Calculated properties

YScAs (P4/nmm, No. 129)
functional: hybrid DFT (HSE06)
theoretical band gap E_g: 0.00 eV

Hf5Sn3B4N4 (Cm, No. 8)
functional: MS0
near-Fermi-level density of states (DOS, window half-width ≈ 0.4 eV): 0.240 states/eV per atom

Ti2PtAl3 (Cmmm, No. 65)
functional: EAM (force field)
remark: doubtful: it relaxed to a cell whose proportions differ from the given one's by over 8%
volume: 16.5 Å³/atom

TaMoCuAl8 (Cm, No. 8), neutral point defect Mo_Al (next to 7 Al, 3 Cu and 2 Mo), 33-site supercell
functional: r2SCAN+SOC
near-Fermi-level density of states (DOS, window half-width ≈ 0.4 eV): 0.318 states/eV per atom

YSc6N7 (Immm)
functional: hybrid DFT (HSE06)
ΔH_f: -2.03 eV per atom

B1 InAs, (110) surface plane, 8.0 Å thick film
functional: PET-MAD-S 1.6 (machine-learned potential)
γ_surf: 0.58 J/m2
expt.: InAs (F-43m): surface energy = 0.43 J/m² (single crystal, (110) face, indentation)

Mn5CuGe2 (Amm2, No. 38)
functional: PBEsol+DMFT
largest long-lived d-shell local moment in the paramagnetic state: 2.931 μB
maximum equal-time d-shell moment: 3.249 μB

CdZn3Te4 (R3m, No. 160)
functional: hybrid DFT (HSE06)
theoretical maximum gap around the Fermi energy: 1.827 eV
theoretical E_LUMO − E_HOMO: 1.827 eV

Y2PtSi3 (Fmmm, No. 69)
functional: DFT-PBEsol
near-Fermi-level density of states (DOS, window half-width ≈ 0.4 eV): 0.355 states/eV per atom

SnPbS2 (Pmmm), Sb substituting for S (next to 2 Pb and 4 Sn), 1 in 12
functional: PET-OMat-S (machine-learned potential)
ΔE_sub: 1.53 eV

ScNbGe (P4/nmm, No. 129), (001) surface plane, 7.4 Å thick film
functional: AM05
near-Fermi-level density of states (DOS, window half-width ≈ 0.2 eV): 0.897 states/eV per atom

FeAlGe (P42/mmc)
functional: DFT-PBEsol
ΔH_f: -0.22 eV per atom

A15 Ta3Au, point defect Mn_Au, 1/8 substitution
functional: hybrid DFT (HSE06)
near-Fermi-level density of states (DOS, window half-width ≈ 0.4 eV): 0.799 states/eV per atom

rhombohedral BaBiO3, (11-20) surface plane, 9.3 Å thick film
functional: DFT-PBEsol
E_vac − E_VBM: 5.15 eV

chalcopyrite AgInTe2
functional: hybrid DFT (HSE06)
theoretical maximum gap around the Fermi energy: 0.945 eV
theoretical E_LUMO − E_HOMO: 0.945 eV
expt.: band gap = 0.96 eV

Ti4Rh4As3P (P-43m, No. 215)
functional: DFT-PBEsol
remark: doubtful
mean high-frequency relative permittivity: 18.34
static refractive index n(0) averaged over directions: 4.282

SrLaNiO4 (Cmcm, No. 63), point defect Zr_La, 1/4 substitution
functional: HISS
near-Fermi-level density of states (DOS, window half-width ≈ 0.4 eV): 0.000 states/eV per atom
total spin moment per cell: 5 μB
largest local spin magnetic moment μ_spin: 1.702 μB

MgCN2 (R-3m, No. 166), (11-20) surface plane, 8.2 Å thick film
functional: hybrid DFT (HSE06)
EA: 1.49 eV

BiSF (P3m1, No. 156), nanosheet, 1-layer-thick film
functional: HSE06+D3
energy of cleavage: 0.24 J/m2

Mg5Cu (P-62m, No. 189), (10-10) surface plane, 9.2 Å thick film
functional: DFT (r2SCAN)
⟨d_NN⟩: 2.926 Å
distance between the top and bottom atomic planes of the slab: 7.612 Å
minimum atomic pair distance r_min: 2.893 Å

MgCdZn4S2Se4 (P1, No. 1)
functional: DFT (r2SCAN)
volume: 23.1 Å³/atom

Lu3AlO6 (R-3, No. 148), neutral point defect Vac_Al (site 2 of 2), supercell size: 40 atoms, reference: pure elements
functional: SOGGA
remark: doubtful: it includes the strain energy of another functional's geometry
formation energy E_f: 11.95 eV

Ag2Ga2SSe3 (C2, No. 5), (100) surface plane, 16.3 Å thick film
functional: GAM
EA: 4.72 eV

MgPd6Ga8 (R-3, No. 148), (10-11) surface plane, 11.8 Å thick film
functional: hybrid DFT (HSE06)
theoretical band gap E_g: 0.00 eV

15R-SiC (R3m, No. 160), point defect S_C (site 2 of 5), 1/35 substitution
functional: optB88-vdW
remark: doubtful: it includes the strain energy of another functional's geometry
ΔE_sub: 3.57 eV

ZrCuSi2 (P4/nmm, No. 129), (100) surface plane, 3.7 Å thick film
functional: rev-vdW-DF2
remark: doubtful: it includes the strain energy of another functional's geometry
γ_surf: 1.89 J/m2

NbW2Mo2S10 (Cm, No. 8), nanosheet, 1-layer-thick film
functional: r2SCAN+D3(BJ)
theoretical band gap E_g: 0.00 eV

Ge6SSe3Te2 (P3m1, No. 156), point defect P_Te (site 2 of 2), 1/6 substitution
functional: DFT (r2SCAN)
ΔE_sub: 0.46 eV

TiAu8 (I4/mmm, No. 139), neutral point defect Vac_Au (next to 11 Au and 1 Ti), 27-site supercell
functional: r2SCAN+SOC
near-Fermi-level density of states (DOS, window half-width ≈ 0.4 eV): 0.643 states/eV per atom

SrCaTi2O6 (Pmc21, No. 26), point defect P_O (site 4 of 4), 1/24 substitution
functional: r2SCAN+D3(BJ)
total spin moment per cell: 1 μB
largest local spin magnetic moment μ_spin: 0.438 μB

LaAg2Zn (R-3m, No. 166), (11-20) surface plane, 6.9 Å thick film
functional: hybrid DFT (HSE06)
near-Fermi-level density of states (DOS, window half-width ≈ 0.2 eV): 0.612 states/eV per atom

MgCd2Zn3Se6 (Cm), neutral Zn-on-Cd antisite (site 1 of 2), 36-atom cell, from the pure elements
functional: DFT-PBEsol
formation energy E_f: -0.21 eV